DFT results

Calculations on a neutral missing Pd atom (v_Pd) (7-fold site) in Pd2Te3 (P-3m1) (30-atom cell) with TM yield a density of electronic states g(E) within roughly 0.4 eV on either side of the Fermi level of 0.535 states/eV per atom.
Calculations on Sr2ScRuO6 (C2/m) with DFT (r2SCAN) (remark: not the ground state) yield an a-axis length of 9.745 Å, a unit cell dimension b of 5.626 Å and a c of 5.672 Å. When it is measured, b = 5.627 Å (powder, combined neutron and synchrotron X-ray Rietveld refinement, on the paper's own axes).
Calculations on Ga substituting for Ag in PtAg3 (Pm-3m) (1 in 24) with r2SCAN+SOC (remark: doubtful: it includes the strain energy of another functional's geometry) yield an energy of substitution of -1.11 eV.
With r2SCAN+SOC, we obtain for the (010) surface of Au8Ag3Al2 (Cmmm) (7.5 Å film) a density of electronic states g(E) within roughly 0.2 eV on either side of the Fermi level of 0.230 states/eV per atom.
With DFT (PBEsol), we obtain for Na5AuCl4 (C2/m) an average volume per atom of 22.8 Å^3/atom.
With DFT (r2SCAN), we obtain for a 2D slab of RhTeBr (P3m1) (1 layer) (remark: doubtful) an electron affinity of 3.91 eV.
Calculations on HfVSnS6 (Cm) with r2SCAN+D3(BJ) yield an average volume per atom of 21.2 Å^3/atom.
With DFT (PBEsol), we obtain for BaPtAl2 (R3m) a θD from elastic constants of 239.2 K.
With DFT (PBEsol), we obtain for a thin (0001)-oriented layer of Ru2Co5 (about 14 Å thick ({111} on the underlying cubic axes), with Cu for the outermost Ru) a density of electronic states g(E) within roughly 0.2 eV on either side of the Fermi level of 0.995 states/eV per atom, a degree of spin polarisation around EF of -66.96 % and a largest atomic spin magnetic moment of 1.737 μ_B.
Calculations on a neutral Cr-on-W antisite defect (Cr_W) (14-fold site) in W8Cr (I4/mmm) (27-atom cell, W-rich) with hybrid DFT (HSE06) (remark: doubtful: it includes the strain energy of another functional's geometry) yield a formation energy of 0.13 eV.
With hybrid DFT (HSE06), we obtain for the ScCuSSe(100) surface (C2/m) (6.2 Å film) a calculated min. direct gap of 1.746 eV.
With DFT (PBEsol), we obtain for TiVN (P21/c) a formation energy of -1.30 eV atom⁻¹.
Calculations on a neutral Na-on-Tl antisite defect (Na_Tl) in Fr2NaTlCl6 (Fm-3m) (40-atom cell) with r2SCAN+D3(BJ) (remark: doubtful: the cell's symmetry or starting geometry may have kept it from a lower structure) yield a total spin magnetic moment of the cell of 2 μ_B and a largest atomic spin magnetic moment of 0.240 μ_B.
Calculations on As incorporated on the Se sublattice (As_Se) in Cu2CdSnS2Se2 (Fmm2) (1 in 8) with DFT (LDA) (remark: doubtful: it includes the strain energy of another functional's geometry) yield an energy of substitution of 1.06 eV.
Calculations on the Ta4Nb5(10-10) surface (P-3m1) (8.0 Å film) with HISS yield a density of electronic states g(E) within roughly 0.2 eV on either side of the Fermi level of 0.936 states/eV per atom.
With DFT (PBEsol), we obtain for a neutral Pt vacancy in PtAl4Si (P4/mmm) (24-atom cell, from the pure elements) a formation energy of 4.56 eV.
Calculations on Ni incorporated on the Ir sublattice (Ni_Ir) (site 1 of 3) in Ca2Ir4InGe3 (C222) (1 in 12) with hybrid DFT (HSE06) yield a density of electronic states g(E) within roughly 0.4 eV on either side of the Fermi level of 0.351 states/eV per atom.
With DFT (r2SCAN), we obtain for Si substituting for Ga (site 3 of 7) in Ga7P4As2Sb (R3m) (1 in 21) an a-axis length of 3.975 Å, a c of 67.89 Å, an avg. dopant–NN distance (4 neighbors) of 2.437 Å and a volume change per atom of 0.180 %.
With DFT (r2SCAN), we obtain for a neutral missing Mo atom (v_Mo) (site 2 of 2) in NbMo5Ir2 (P-4m2) (32-atom cell) a density of electronic states g(E) within roughly 0.4 eV on either side of the Fermi level of 0.981 states/eV per atom.
Calculations on the (111) surface of Mg8SiSn3 (Pm-3m) (11.5 Å film) with WC yield an electron affinity of 3.26 eV.
With DFT (r2SCAN), we obtain for a neutral Cu-on-S antisite defect (Cu_S) (site 1 of 3) in Ba2UCu2S5 (C2/m) (30-atom cell, from the pure elements) (remark: doubtful: it includes the strain energy of another functional's geometry) a formation energy of 4.38 eV.
With r2SCAN+D3(BJ), we obtain for a neutral missing S atom (v_S) in TiMoS2Te2 (P-6m2) (24-atom cell, from the pure elements) a formation energy of 1.13 eV.
Calculations on the (001) surface of Ca4Mg (P-421c) (11.5 Å film) with MEAM (force field) yield a γ_surf of 0.53 J/m^2.
With DFT (r2SCAN), we obtain for Na incorporated on the Sr sublattice (Na_Sr) (next to 4 Ag and 3 Ga) in Sr2AgGa (P21/m) (1 in 16) an energy of substitution of 0.70 eV.